According to HSE, NiAs-type SnIr [P63/mmc, #194] has a computed band-gap energy of 0.00 eV. At the r²SCAN level, Ti4C3Sb [C2/m, #12] shows a computed band-gap energy of 0.00 eV. At the HSE level, SrCaMgAsSb [Cmc21] shows a computed band-gap energy of 1.58 eV. At the GGA-PBEsol level, Au2Sr5O8 [I4/mmm, #139] shows a computed band-gap energy of 1.32 eV. According to HISS, a (101) film of CuIrRu (about 10 Å thick, with Ni for the outermost Cu) has a computed band-gap energy of 0.00 eV. At the HSE level, a (100) film of SnCo2Zr2 (about 11 Å thick (on the ordered crystal's own axes)) shows a computed band-gap energy of 0.00 eV. At the LDA level, Al10As8BiP [P-4] shows a computed band-gap energy of 1.09 eV. At the SCAN level, AlGaInAs3 [P3m1, #156] shows a computed band-gap energy of 0.37 eV. According to HSE, Co2KSe2 [I4/mmm, #139] (remark: doubtful: it relaxed to a cell whose proportions differ from the given one's by over 8%) has a computed band-gap energy of 0.00 eV. According to r2SCAN+rVV10, a sheet of CdPb3SSe3 [Imm2, #44] (1 layer) has a computed band-gap energy of 1.40 eV. At the GGA-PBEsol level, HfAuN [Pmmn] shows a computed band-gap energy of 0.00 eV. According to HSE, a sheet of germanium telluride [R-3m, #166] (3 layers) has a computed band-gap energy of 0.27 eV. Experiment gives bulk GeTe (R3m) an optical gap of 0.8 eV (crystalline, approximate absorption edge, probably Burstein-shifted above the true gap). According to r2SCAN+D3(BJ)-ATM, a (10-10)-oriented V2ScB6 surface [P6/mmm, #191] (4.5 Å film) has a computed band-gap energy of 0.00 eV. At the HSE level, a (001)-oriented BiAuAs surface [P213, #198] (6.6 Å film) shows a computed band-gap energy of 0.35 eV. According to BLYP, a (100)-oriented GaIn2Sc2N5 surface [C2/m, #12] (18.4 Å film) has a computed band-gap energy of 0.00 eV. According to GGA-PBEsol, a (110)-oriented Zn2CuTa surface [P4/mmm, #123] (3.9 Å film) has a computed band-gap energy of 0.00 eV. According to LAK, AlPd8 [I4/mmm, #139] has a computed band-gap energy of 0.00 eV. At the GGA-PBEsol level, a (100)-oriented Sn3TeSe3 surface [P21/m, #11] (8.8 Å film) shows a computed band-gap energy of 0.00 eV. According to r2SCAN+D3(BJ), a sheet of V2ZrHfS8 [C2/m, #12] (2 layers) (remark: doubtful: the gap is so narrow that the bands may be crossed or inverted) has a computed band-gap energy of 0.13 eV. At the HSE level, PtFe3 [R-3m, #166] shows a computed band-gap energy of 0.00 eV. At the B1WC level, Sn2HfS5Se [Cm, #8] shows a computed band-gap energy of 1.62 eV. At the HSE level, the (100) surface of VSnO4 [I41md] (9.8 Å film) shows a computed band-gap energy of 0.00 eV. At the r²SCAN level, a (001)-oriented AlPtLa surface [Pnma, #62] (15.6 Å film) shows a computed band-gap energy of 0.00 eV. According to HSE, InGa3Al4N2P6 [Cm] has a computed band-gap energy of 0.00 eV. According to HSE, a (100)-oriented UBN surface [Cmcm, #63] (5.3 Å film) has a computed band-gap energy of 0.00 eV. According to vdW-DF2, Bi5TiLa3 [P63/mcm, #193] has a computed band-gap energy of 0.00 eV. At the WC level, Al12Pt2SrBa [I4/mmm, #139] shows a computed band-gap energy of 0.00 eV. At the HSE level, Zn2Rh4Sc2B [I4/mmm, #139] shows a computed band-gap energy of 0.00 eV. According to HSEsol, Hg4CdZn2STe6 [Cm, #8] has a computed band-gap energy of 0.51 eV. At the r²SCAN level, Pd4PtZr [F-43m, #216] shows a computed band-gap energy of 0.00 eV. According to r2SCAN+SOC, the (110) surface of Nb3In [P4/mmm] (12.0 Å film) has a computed band-gap energy of 0.00 eV. When bulk Nb3In (Pm-3n) is measured, the band gap is 0 eV (a metal, no gap). At the GGA-PBEsol level, a (10-10)-oriented MgSr5 surface [R32, #155] (8.1 Å film) shows a computed band-gap energy of 0.00 eV.